Computed values

1. CaRhBi (space group Pnma): r²SCAN+rVV10 density 8.55 g/cm³, energy above competing phases 24 meV/atom, cohesive energy 4.18 eV/atom, states at Fermi level 0.50 per eV per atom
2. Sc2Zr5O13 (space group R3): r²SCAN bulk modulus 211 GPa
3. BGGS (space group P1): HSE06 formation energy -1.05 eV/atom
4. Zr2SeS5 (space group Pm): at 0 K, r²SCAN+rVV10 largest clamped Pockels coefficient r 6.79 pm/V, largest clamped n³r 159.6 pm/V, clamped n³r over the permittivity along the field in the best direction 15.76 pm/V
5. Mg2SnSiP4 (space group I-4): HSE06 formation energy -0.44 eV/atom
6. LiScSeS (space group R3m): r²SCAN shear modulus 36 GPa, Young's modulus 87 GPa
7. Sr2SnBi2 (space group Immm): r²SCAN+rVV10, harmonic lowest optical phonon at Γ (negative if imaginary) by r2SCAN 46 cm⁻¹, highest phonon at Γ without the LO shift by r2SCAN 133 cm⁻¹, lowest phonon among the waves that double the cell (negative if imaginary) by r2SCAN -23 cm⁻¹, most imaginary phonon (negative, or 0 if there is none) by r2SCAN -23 cm⁻¹, top of the phonon spectrum by r2SCAN 136 cm⁻¹
8. CuNbO3F (space group P-1): r²SCAN+U volume 11.6 Å³/atom; vs experiment: volume 12.44 Å³/atom (diffraction)
9. VSCl (space group I-4m2): r²SCAN highest vibration at Γ, without the longitudinal shift 426 cm⁻¹, share of the strongest infrared line in the strength of all 36 %, strength of the strongest infrared line 109 km/mol per formula unit, strength per volume of all the infrared lines 5.04 km/mol per Å³, frequency of the strongest infrared line 251 cm⁻¹
10. Zr5N4 (space group I4/m): r²SCAN density 7.02 g/cm³, energy above competing phases 5 meV/atom, cohesive energy 7.04 eV/atom, states at Fermi level 0.51 per eV per atom
11. Ag2MgSiTe4 (space group I-42m): HSE06 lattice thermal conductivity in HSE06 at 300 K in the best direction 1.52 W/(m K)
12. La5Pb3C (space group P6_3/mcm): r²SCAN volume 31.2 Å³/atom
13. BeSnAsP (space group Cc): HSE06 formation energy -0.27 eV/atom
14. CdCrO4 (space group Cmcm): HSE06+D3 volume 14.0 Å³/atom; vs experiment: volume 14.29 Å³/atom (diffraction)
15. CaZnOS (space group P63mc): HSE06 lattice thermal conductivity along a at 300 K by the Boltzmann equation in HSE06 7.20 W/(m K), lattice thermal conductivity along b at 300 K by the Boltzmann equation in HSE06 7.20 W/(m K), lattice thermal conductivity along c at 300 K by the Boltzmann equation in HSE06 5.49 W/(m K), free path beyond which half of the heat is carried at 300 K by the Boltzmann equation in HSE06 21.4 nm, mean lattice thermal conductivity with one isotope of each element at 300 K by the Boltzmann equation in HSE06 6.76 W/(m K), share of the heat-carrying phonons' scattering that is by four-phonon collisions at 300 K by the Boltzmann equation in HSE06 8.7 %
16. VWNi6 (space group P4/mmm), (112) face: r²SCAN surface energy 2.56 J/m2
17. pseudobrookite-type Sc2TiO5: DD-r²SCANH theoretical band gap 5.76 eV
18. BaY2ZnO5 (space group Pnma): r²SCAN shear modulus 68 GPa, Young's modulus 175 GPa
19. Mn2Pt5Ga (space group Cmmm): r²SCAN net magnetic moment 1.16 μB/atom
20. calcium indate (space group Pnma): r²SCANh theoretical least direct gap 3.50 eV, density 6.35 g/cm³, energy above competing phases -23 meV/atom; vs experiment: band gap 3.88 eV (orthorhombic, powder, diffuse reflectance)
21. AgZn2InTe4 (space group I-42m): Boltzmann equation in r²SCAN+rVV10 share of the lattice thermal conductivity that is tunnelling between modes at 300 K by the Boltzmann equation in r2SCAN 2.39 %, ratio of the best direction's lattice thermal conductivity to the worst's at 300 K by the Boltzmann equation in r2SCAN 1.14, lattice thermal conductivity in its worst direction at 300 K by the Boltzmann equation in r2SCAN 3.33 W/(m K), mean width of the phonons, as a share of their frequency, at 300 K by the Boltzmann equation in r2SCAN 1.81 %, mean lattice thermal conductivity at 300 K by the Boltzmann equation in r2SCAN 3.64 W/(m K)
22. Hf4C3O (space group Cmmm): the Boltzmann equation for a metal (r²SCAN, scaled by Ziman's formula, with PBEsol's spin-orbit correction) phonon-limited resistivity at 77 K by Ziman's formula in r2SCAN, with any correction for spin-orbit coupling 1.56 μΩ cm
23. strontium digermanide (space group P-3m1): r²SCAN root-mean-square Fermi velocity 5.20 10⁵ m/s, plasma frequency along a 1.83 eV, plasma frequency along b 1.83 eV, plasma frequency along c 1.06 eV
24. Sr2Ga (space group C2/m): r²SCAN, from the Fermi surface mean plasma frequency 2.10 eV
25. PrTa3O9 (space group P2_1/m): r²SCAN shear modulus 92 GPa, Young's modulus 229 GPa
26. 1T-lithium titanium disulfide: r²SCAN shear modulus 47 GPa, Young's modulus 113 GPa
27. Li3PS4 (space group Pmn21): r²SCAN+rVV10 net magnetic moment 0.00 μB/atom
28. ThCoSn (space group P-62m): r²SCAN bulk modulus 117 GPa
29. Y5Co19P12 (space group P-62m): r²SCAN ratio of the second-greatest to the greatest of the three principal plasma energies 0.38, share of sunlight that a flat surface absorbs 47 %, transmittance of daylight through a film 10 nm thick 23 %, plasmonic quality −ε1/ε2 at 633 nm 0.00, reflectance at 633 nm 53 %, contrast of the reflectance between polarisations at 633 nm 4 points
30. Sc4Bi3Te (space group Pmm2), spin-orbit: if heavy: the Boltzmann equation for a metal (on r²SCAN's electron-phonon coupling, with PBEsol's spin-orbit correction) phonon-limited resistivity at 300 K in r2SCAN, with any correction for spin-orbit coupling 28.37 μΩ cm, phonon-limited resistivity at 300 K along the best direction 22.85 μΩ cm, ratio of the highest to the lowest resistivity by direction 1.53, mean free path of electrons at 300 K in r2SCAN, with any correction for spin-orbit coupling 11.1 nm, Drude lifetime of the electrons at 300 K in r2SCAN, with any correction for spin-orbit coupling 25.2 fs, resistivity at 300 K of a square wire 8 nm wide in r2SCAN, with any correction for spin-orbit coupling 48.2 μΩ cm
31. PbMo6S8 (space group R-3): r²SCAN density 5.99 g/cm³, energy above competing phases -14 meV/atom, cohesive energy 4.81 eV/atom, states at Fermi level 0.54 per eV per atom; vs experiment: density 6.18 g/cm³ (Chevrel)
32. NaAgGa2O4 (space group I-4): AMSET without the carriers' screening of phonons (r²SCAN's bands fitted to HSE06's, with spin-orbit coupling) share of polar phonons in the pure crystal's scattering of electrons at 900 K 95 %, ratio of the best axis's peak power factor with electrons at 900 K by AMSET to the worst axis's at that doping 1.0, peak power factor with electrons at 900 K by AMSET along the best axis 2.7 μW/(cm K²), conductivity with 10¹⁹ electrons per cm³ at 900 K by AMSET 19 S/cm, mobility with 10¹⁹ electrons per cm³ at 900 K by AMSET 12 cm²/(V s)